Simulation summary

MoO3 (Cmcm), +2.4% uniaxial strain along [001], other dimensions held / DFT-LDA / calculated VBM–CBM gap 0.0 eV; vs expt.: unstrained MoO3 (orthorhombic alpha-MoO3, Pnma): band gap = 3.2 eV
Ge₄SSeTe₂ (Pm) / DFT (PBEsol) / volume 24 Å³/atom
Sr₂ZrHfO₆ (P4/mmm) / DFT (PBEsol) / mass per unit volume 6.447 g/cm³ / ⟨dNN⟩ 2.222 Å / unit cell dimension a 4.114 Å / unit-cell edge length c 8.231 Å / average distance from the Hf site to its 6 nearest neighbors 2.053 Å
NaCl-type MoN / MS2 (remark: doubtful: it includes the strain energy of another functional's geometry) / E − E(P63mc) 421.9 meV per atom
WMo (Cmmm), (010) biaxial strain, ε = -0.75% / LAK (remark: doubtful) / E(ε) − E(0) 2.991 meV per atom
CdAl2HfO6 (P-3m1), -1.5% biaxial strain in the (0001) plane / DFT-LDA / E(ε) − E(0) 4.054 meV per atom / mean in-plane stress (negative in compression) -3.864 GPa
Na₂CoGeO₄ (Pmn2₁), AFM, alternating (001) planes / DFT (PBEsol) / mass per unit volume 3.758 g/cm³ / ⟨dNN⟩ 1.921 Å
Nb₂W₂SSe₇ (P3m1), P = 4 GPa / DFT-LDA / density of electronic states g(E) within roughly 0.4 eV on either side of the Fermi level 0.387 states/eV per atom
WMoSTe₃ (Imm2), (010) biaxial strain, ε = -2% / rev-vdW-DF2 / unit cell dimension a 3.383 Å / unit-cell edge length b 28.02 Å / unit-cell edge length c 5.856 Å / mass per unit volume 8.312 g/cm³ / ⟨dNN⟩ 2.620 Å / minimum first-shell coordination distance d_min of W 2.718 Å
Pb₂ZrTiO₆ (P4mm), under biaxial strain of -3% in the (100) plane, other dimensions fixed / DFT (PBEsol) (remark: doubtful) / electron effective mass 0.46 m_e
TaWO₅ (Amm2) / CHGNet 0.3.0 (machine-learned potential) / Hill shear modulus 48.80 GPa / Hill Young's modulus EH 133.4 GPa / ν_VRH 0.366 / vL (polycrystal) 5.577 km/s / S-wave velocity of the polycrystalline material 2.560 km/s / Debye temperature ΘD from the average sound velocity 354.9 K
Ruddlesden-Popper Sr2TiO4 (I4/mmm), at 10 GPa / rigid-ion Morse (force field) / lowest optical-branch frequency at the BZ center (negative for an imaginary mode) 119.3 cm-1
CaZrV2O8 (I-4m2) / PBE+U / volume 13 Å³/atom
SnGeSe₂ (R3̄m), (0001) biaxial strain, ε = -1.2% / DFT-LDA / volume 23 Å³/atom
Mo3CrN4 (P-6m2), -1.6% biaxial strain in the (0001) plane / optB88-vdW / density of electronic states g(E) within roughly 0.2 eV on either side of the Fermi level 0.493 states/eV per atom
Fe₅CoNi₄ (P2/m), under biaxial strain of +1% in the (001) plane, other dimensions fixed / PET-OMat-S (machine-learned potential) / E(ε) − E(0) 2.786 meV per atom / mean in-plane stress (negative in compression) 3.849 GPa